Calculated properties

formula & symmetry & case & method & remark & result & experiment \\
\hline
ordered Ge$_{0.75}$Si$_{0.25}$ & Cm, no. 8 & neutral germanium vacancy defect (VGe) (site 8 of 9), 36-site supercell, μ_Si at the Si-rich limit & MACE-MPA-0 (machine-learned potential) & - & formation energy 1.9 eV & - \\
barium iron niobate & P4/mmm, no. 123 & - & r2SCAN & - & density of states within about 0.4 eV of the Fermi level 0.115 states/eV per atom; spin polarisation near the Fermi level -39.35 %; largest spin moment on one atom 3.994 μB & - \\
Pd$_{2}$NiCoSi$_{8}$ & Pmmm, no. 47 & - & SevenNet-0 (machine-learned potential) & - & volume 15 Å³ per atom & - \\
KCdSb & P4/nmm & neutral Sb-on-Cd antisite, 24-atom cell, from the pure elements & PBEsol+D3 & doubtful: it includes the strain energy of another functional's geometry & formation energy 1.1 eV & - \\
SnPdCuAg(100) surface & Pmn2$_{1}$, no. 31 & thickness t = 4.5 Å & PET-MAD-S 1.6 (machine-learned potential) & - & surface energy 0.9 J/m² & - \\
Zn$_{2}$Mg$_{2}$SiGeO$_{8}$ & Cm, no. 8 & - & r2SCAN & - & mean distance from Ge to its 4 nearest neighbours 1.772 Å; mean distance from Si to its 4 nearest neighbours 1.649 Å & - \\
wurtzite boron nitride(10$\bar{1}$0) surface & - & thickness t = 8.8 Å & PBEsol & - & mean distance to the nearest neighbour 1.497 Å; distance between the film's outermost nuclei 7.216 Å; shortest distance between two atoms 1.391 Å & - \\
Al$_{3}$InC$_{3}$ & P$\bar{6}$m2, no. 187 & - & PBE+D3 & - & density of states within about 0.4 eV of the Fermi level 0.253 states/eV per atom & - \\
CaAgAs & P63/mmc & (11-20) surface, 4.4 Å film & r2SCAN & - & ionization potential 4.1 eV & - \\
D022 Pt$_{3}$V(100) surface & I4/mmm, no. 139 & thickness t = 7.7 Å & r2SCAN & doubtful: it includes the strain energy of another functional's geometry & surface energy 2.4 J/m² & - \\
titanium monosilicide & - & (010) slab, around 10 Å in thickness & WC & - & density of states within about 0.2 eV of the Fermi level 0.692 states/eV per atom & - \\
MoSTe & P$\bar{3}$m1, no. 164 & - & PBE+D3(BJ) & - & lattice constant a 3.319 Å; lattice constant c 12.93 Å & - \\
orthorhombic PtSi & Pnma & - & PET-OMat-S (machine-learned potential) & - & formation energy -0.7 eV per atom & formation enthalpy -120 kJ/mol (298.15 K) \\
ordered Ga$_{0.5}$Al$_{0.5}$Sb & Pmc2$_{1}$, no. 26 & - & SevenNet-l3i5 (machine-learned potential) & - & lowest optical phonon at the zone centre (negative if imaginary) 43.46 cm⁻¹ & - \\
In$_{3}$ScO$_{6}$ & R3, no. 146 & - & PBE & - & volume 13 Å³ per atom & - \\
ReK$_{2}$I$_{4}$Cl$_{2}$ & I4/mmm, no. 139 & - & AM05 & - & net magnetic moment 0.3 μB per atom & - \\